Simulation summary

DFT-r2SCAN predicts that Na3Mg2SbS6 [C2/m] has a volume of 20 Å³/atom.
DFT-r2SCAN gives cubic Zr3AlC4 [Pm-3m, cubic] a volume of 12 Å³/atom.
DFT-HSE06 gives monoclinic RbCu3Se2 [C2, monoclinic] a volume of 21 Å³/atom.
DFT-r2SCAN predicts that cubic RbAlO2 [Fd-3m, cubic] has a volume of 16 Å³/atom. Experimentally, it has a volume of 15.47 Å³/atom (diffraction).
DFT-r2SCAN predicts that tetragonal Li2MgSnS4 [I-4, tetragonal] has a volume of 22 Å³/atom.
DFT-r2SCAN gives Ti4WC5 [C2/m] a volume of 10 Å³/atom.
HSE06+D3 gives monoclinic Sb2SeS2 [P21/m, monoclinic] (spin-paired calculation) a volume of 24 Å³/atom.
DFT-r2SCAN gives cubic Rh2CoAl [Fm-3m, cubic] a volume of 13 Å³/atom.
DFT-r2SCAN predicts that MgRh2P [Cmcm] has a volume of 14 Å³/atom.
DFT-r2SCAN predicts that trigonal Li3YBi2 [P-3m1, trigonal] has a volume of 23 Å³/atom.
DFT-r2SCAN predicts that rhombohedral MgCN2 [R-3m, rhombohedral] has a volume of 11 Å³/atom.
r2SCAN+U predicts that monoclinic Li5VSi2O8 [C2, monoclinic] has a volume of 10 Å³/atom.
DFT-r2SCAN gives rhombohedral Hf3TiC4 [R-3m, rhombohedral] a volume of 12 Å³/atom.
r2SCAN+U predicts that monoclinic Ca4Cu2O7 [P21/c, monoclinic] has a volume of 12 Å³/atom.
DFT-r2SCAN gives monoclinic Cs6Au3Hg [P21/m, monoclinic] a volume of 55 Å³/atom.
r2SCAN+rVV10 predicts that monoclinic Bi(TeO3)I [P21/c, monoclinic] has a volume of 21 Å³/atom. Experiment gives Bi(TeO3)I (P4/nmm) a volume of 19.68 Å³/atom (293 K, diffraction).
DFT-r2SCAN predicts that hexagonal YCo3Ni2 [P6/mmm, hexagonal] has a volume of 14 Å³/atom.
r2SCAN+rVV10 predicts that 16H polytype of CdI2 [P63mc, hexagonal] has a volume of 36 Å³/atom. In the lab, it shows a volume of 35.47 Å³/atom (diffraction).
DFT-r2SCAN gives tetragonal ScTaPt6 [P4/mmm, tetragonal] a volume of 16 Å³/atom.
DFT-r2SCAN gives monoclinic NaCaBO3 [Pc, monoclinic] a volume of 12 Å³/atom.
r2SCAN+rVV10 predicts that chalcopyrite ZnSiP2 [I-42d] has a volume of 19 Å³/atom.
r2SCAN+U predicts that Ca2UF8 [I4/mmm] has a volume of 15 Å³/atom.
DFT-r2SCAN predicts that ThCr2Si2-type LaCo2Si2 has a volume of 16 Å³/atom. When it is measured, the volume is 16.27 Å³/atom (diffraction).
PBE0 predicts that orthorhombic SmAlO3 has a volume of 10 Å³/atom. Experiment gives it a volume of 10.46 Å³/atom (diffraction).